DFT results

r2SCAN meta-GGA predicts that ScNi2 in Fd-3m has a D(E) averaged from about 0.2 eV below to about 0.2 eV above EF of 0.708 states/eV per atom.
HSE03 predicts that a 2D sheet of Sb2Se3 (lattice fixed to that of Sb2S3) has a theoretical VBM–CBM gap of 1.3 eV.
rev-vdW-DF2 gives GeSi6C7 in R3m a formation enthalpy of 0.6 eV per atom.
DFT-LDA predicts that gray Se (remark: doubtful: it includes the strain energy of another functional's geometry) has an energy relative to the P21/c phase of -67.74 meV per atom.
HSE06 hybrid DFT predicts that ordered InSe0.125S0.125Te0.75 in Cmm2 (under uniaxial strain of +1.5% in the [010] direction) has a theoretical Eg (direct) of 0.435 eV.
DFT (PBE) gives HfTiSiGe in Pmm2 a cell volume per atom of 17 Å3/atom.
PET-MAD-S 1.6 (machine-learned potential) predicts that alpha-Si3N4 has a cell volume per atom of 10 Å3/atom. Experimentally, it has a volume of 10.49 Å³/atom (diffraction).
DFT (PBE) predicts that anatase-type ZrO2 (under uniaxial strain of -2.25% in the [001] direction, other dimensions fixed) has a theoretical Eg (direct) of 4.163 eV. As measured, unstrained ZrO2 (monoclinic, P21/c) has a smallest direct gap of 5.3 eV (electron energy loss spectroscopy).
DFT (PBEsol) predicts that LaSc3O6 in P3m1 (lattice fixed to that of LaY3O6) has a theoretical Eg (direct) of 3.013 eV.
DFT (PBEsol) gives Ga2AlN3 in P3m1 (at a pressure of 9 GPa) a ΔV/V0 of -4.164 %.
revTPSS gives HfSnSe4 in Pmn21 (at a pressure of 20 GPa) a D(E) averaged from about 0.4 eV below to about 0.4 eV above EF of 0.174 states/eV per atom.
MS2 gives TlGeI3 in R3m (remark: doubtful: it includes the strain energy of another functional's geometry) a formation enthalpy of -0.5 eV per atom.